First-principles data

Ga₃AlPAs₂Sb [No. 1], neutral P interstitial (Pᵢ), 32-atom host supercell by r2SCAN+D3(BJ)-ATM → net spin magnetization integrated over the cell 1 Bohr magnetons, largest local spin magnetic moment μ_spin 0.216 Bohr magnetons
Na2CdPb [F-43m] by r2SCAN meta-GGA → lattice parameter a 7.358 angstrom [measured: a = 7.39 Å (diffraction)]
MoWSe₄ [No. 51], nanosheet, 2-layer slab by rVV10 → cleaving energy 0.47 J m-2
B2 NiBe by r2SCAN+rVV10 → near-Fermi-level density of states (DOS, window half-width ≈ 0.2 eV) 0.464 states/eV per atom, average Fermi velocity 4.333 10⁵ m/s
Nb₂ZrCN₂ [No. 12] by r2SCAN+rVV10 → near-Fermi-level density of states (DOS, window half-width ≈ 0.4 eV) 0.345 states/eV per atom
GeSb2STe3 [R3m], sheet, 2 layers by rev-vdW-DF2 (remark: doubtful) → work function φ 4.24 eV
Al₆Fe [No. 63], neutral O at an interstitial site (Oᵢ), 28-atom host supercell by DFT (PBEsol) → near-Fermi-level density of states (DOS, window half-width ≈ 0.4 eV) 0.358 states/eV per atom
Zn₂Mg₂SiGeS₈ [No. 12] by MACE-MPA-0 (machine-learned potential) → polycrystalline shear wave velocity 2.683 km/s, elastic-constant Debye temperature TD 334.1 K
MoWTe₄ [No. 8] by vdW-DF2 → calculated E_gap 0.86 eV
calcium chloride, slab model of the (001) surface, thickness ≈ 10 Å, Sr substituted for the outermost Ca by HSE06@PBE → calculated E_gap 5.97 eV
WMo3S8 [Cm], sheet, 1 layer by r2SCAN+D3(BJ) (remark: doubtful) → orientationally averaged effective hole mass (harmonic average) 2.797 mₑ
AlGaB₂N₄(112̄0) surface [No. 156], 5.8 Å thick film by DFT-LDA → calculated E_gap 2.10 eV
Sn₄Cu₃Au(101̄0) surface [No. 164], 10.8 Å thick film by PBE+D3(BJ) (remark: doubtful: it includes the strain energy of another functional's geometry) → surface energy 1.26 J m-2
niobium phosphide [No. 187], neutral vacancy on the P sublattice (V_P), 36-atom host supercell by DFT (PBEsol) → avg. 1NN radial relaxation around the defect (+ outward, − inward) 0.003 angstrom, maximum host-atom displacement 0.032 angstrom
InKS₂ [No. 166], neutral vacancy on the K sublattice (V_K), pure-element reservoirs, 28-atom supercell by SevenNet-l3i5+D3(BJ) (machine-learned potential) → E_form 2.43 eV
PbSiO₄(100) surface [No. 31], 4.5 Å thick film by DFT-LDA → average distance from each atom to its closest neighbor 1.819 angstrom, separation of the film's two opposite outermost atomic planes 4.875 angstrom, shortest interatomic distance 1.552 angstrom